Within DFT (LDA), NbRuSi2 (Pnma) is found to have a volume of 13.9 Å³ per atom.
When GaF3 (R-3c) is measured, the volume is 11.77 Å³/atom (293 K, diffraction). GaF3 (#63) was studied in DFT (r2SCAN), where its volume equals 13.5 Å³ per atom.